Simulation summary

Hf2ZrO6 [Immm, #71] | r2SCAN meta-GGA | cell parameter a 3.573 Å | b lattice parameter 5.053 Å | cell parameter along the c axis 10.72 Å | calculated density 9.339 g/cm^3 | mean distance to the closest neighbouring atom 2.181 Å
LaYN2 [P-6m2, #187], at 5 GPa | revPBE | calculated minimum direct energy gap 0.147 eV
SnMoO4 [Cmmm, #65], +0.5% biaxial strain in the (001) plane | DFT (PBE) | maximum first-shell Sn–neighbour separation r_max 2.122 Å | lattice strain Δd/d_0 of the (001) planes -0.342 %
NbZr2O6 [Immm] | DFT (PBEsol) | average DOS within approximately ±0.2 eV of the Fermi level 0.648 states/eV per atom
MgCdZn4O6 [Cm, #8] | DFT (PBE) | V/N 13.0 Å³ per atom
Ga2InN3 [P-3m1, #164] | SCAN | calculated band gap E_g 0.68 eV
Cd2AsBr [R-3m, #166], on the lattice of Cd2AsI | DFT (PBEsol) | calculated band gap E_g 0.00 eV
orthorhombic lanthanum yttrium oxide [Pnma, #62], started as Pnma | r2SCAN meta-GGA | calculated band gap E_g 5.03 eV
wurtzite GaN [P63mc], -1.5% biaxial strain in the (11-20) plane | PBE+D3(BJ) | V/N 11.3 Å³ per atom; vs experiment: unstrained GaN (P63mc): volume = 11.52 Å³/atom (diffraction)
HgZn6O7 [C2/m, #12] | MACE-MPA-0 (machine-learned potential) | formation enthalpy -1.23 eV per atom
rock-salt bismuth monoselenide, at 2 GPa | PBE+D4 | average DOS within approximately ±0.2 eV of the Fermi level 0.709 states/eV per atom | mean Fermi velocity ⟨v_F⟩ 10.15 10⁵ m/s
ordered W0.25Mo0.75Se0.5Te1.5 [P3m1, #156], +3% uniaxial strain along [1-100] | DFT-LDA | calculated minimum direct energy gap 0.614 eV
VMoS2Se2, 2D sheet | DFT (PBEsol) (remark: doubtful) | workfunction 4.83 eV
AuBiO2 [P4mm] | PBE+D4 | V/N 15.6 Å³ per atom
La2YScO6 [P3m1, #156] | DFT (PBE) | m_h* (harmonic average over directions) 4.103 m_0
CoFeN2 [P-4m2, #115], +0.8% biaxial strain in the (001) plane | PET-OMat-S (machine-learned potential) | lowest optical phonon frequency at Γ (imaginary shown as negative) 117.2 cm^-1
Bi2TiAlO6 [P4/mmm, #123] | SevenNet-l3i5 (machine-learned potential) | B_0 182 GPa
tungsten triselenide (WSe3) [P4/ncc, #130] | r2SCAN meta-GGA | V/N 30.1 Å³ per atom
WMoSi4 [C2/m] | DFT (PBEsol) | V/N 13.4 Å³ per atom
K2LiBiCl6 [P4/mmm, #123] | PET-OMat-S (machine-learned potential) | formation enthalpy -1.65 eV per atom
CdGeNBi [P3m1, #156] | DFT (PBEsol) | lowest optical phonon frequency at Γ (imaginary shown as negative) 46.61 cm^-1
HfZrO4 [P21212] | SCAN (remark: doubtful: it includes the strain energy of another functional's geometry) | energy relative to the P4/nbm phase -20.83 meV atom⁻¹
ordered Al0.25Ga0.75As0.25P0.75 [R3m, #160] | DFT (PBEsol) | cell parameter a 7.781 Å | cell parameter along the c axis 9.526 Å | calculated density 4.030 g/cm^3 | mean distance to the closest neighbouring atom 2.375 Å
PbSiGe2 [P-4m2, #115] | optB86b-vdW (remark: doubtful) | average DOS within approximately ±0.2 eV of the Fermi level 0.114 states/eV per atom